Computed values

At the CHGNet 0.3.0 (machine-learned potential) level, monoclinic VHfSi2O7 [C2, #5] shows a lowest ω_opt(Γ) (< 0 if imaginary) of 103.8 cm⁻¹.

According to PET-MAD-S 1.6 (machine-learned potential), tetragonal VGe2 (vanadium digermanide) [I4/mmm, #139] (shear strain of +1.8% between the [001] and [110] directions) has a lowest ω_opt(Γ) (< 0 if imaginary) of 173.7 cm⁻¹.

According to GGA-PBEsol, RhNiZn2 [P4/mmm] has a lowest ω_opt(Γ) (< 0 if imaginary) of 83.77 cm⁻¹.

As measured, unstrained Li2O (Fm-3m) has an electronic permittivity of 2.68 (infrared reflectivity). As measured, unstrained Li2O (antifluorite (C1), Fm-3m) has a refractive index of 1.644 (at 589 nm). According to r²SCAN+D3(BJ)-ATM, orthorhombic Li2O (lithium oxide) [Pnma, #62] ((001) in-plane biaxial strain of -1.2%) has a lowest ω_opt(Γ) (< 0 if imaginary) of 164.9 cm⁻¹, a ⟨ε_∞⟩ of 2.860 and a long-wavelength index of refraction (isotropic average) of 1.691.

At the r²SCAN level, tetragonal Al2PtFe [P4/mmm, #123] shows a lowest ω_opt(Γ) (< 0 if imaginary) of 138.8 cm⁻¹.

At the GGA-PBEsol level, MgScPdNi [F-43m] shows a lowest ω_opt(Γ) (< 0 if imaginary) of 116.0 cm⁻¹, a λ_ep of 0.342 and a 300 K electron mean free path of 7.940 nm.

At the Stillinger-Weber (force field) level, orthorhombic ZnHg2SeTe2 [Imm2, #44] (under uniaxial strain of -3.6% in the [100] direction, other dimensions fixed) shows a lowest ω_opt(Γ) (< 0 if imaginary) of 45.55 cm⁻¹.

According to GGA-PBEsol, tetragonal Pd3MoTi4 [P4/mmm, #123] has a lowest ω_opt(Γ) (< 0 if imaginary) of 48.08 cm⁻¹.

At the PET-OMat-S+D3(BJ) (machine-learned potential) level, tetragonal InNaBr4 [I-4, #82] shows a lowest ω_opt(Γ) (< 0 if imaginary) of 36.60 cm⁻¹.

According to r²SCAN, orthorhombic MnTi3 [Immm, #71] (at 1.5 GPa) has a lowest ω_opt(Γ) (< 0 if imaginary) of 89.77 cm⁻¹.

At the r²SCAN level, cubic CdO (cadmium oxide) [Fm-3m, #225] ((110) in-plane biaxial strain of -0.75%) shows a lowest ω_opt(Γ) (< 0 if imaginary) of 259.9 cm⁻¹.

According to r²SCAN, rutile MoO2 [P42/mnm] (+3.6% shear strain between [110] and [001]) has a lowest ω_opt(Γ) (< 0 if imaginary) of 159.6 cm⁻¹.

At the PET-OMat-S (machine-learned potential) level, rhombohedral CoRu4Mo [R3, #146] shows a lowest ω_opt(Γ) (< 0 if imaginary) of 145.9 cm⁻¹.

According to GGA-PBEsol, orthorhombic La2Br4ICl [Amm2, #38] (at 2 GPa) has a lowest ω_opt(Γ) (< 0 if imaginary) of 56.92 cm⁻¹, a ⟨ε_∞⟩ of 5.110 and a long-wavelength index of refraction (isotropic average) of 2.261.

At the PET-OMat-S (machine-learned potential) level, tetragonal Au2MgCa [P4/mmm, #123] shows a lowest ω_opt(Γ) (< 0 if imaginary) of 55.50 cm⁻¹.

According to r²SCAN, cubic FeSc3O [Pm-3m, #221] ((111) in-plane biaxial strain of -1.5%) has a lowest ω_opt(Γ) (< 0 if imaginary) of 122.8 cm⁻¹.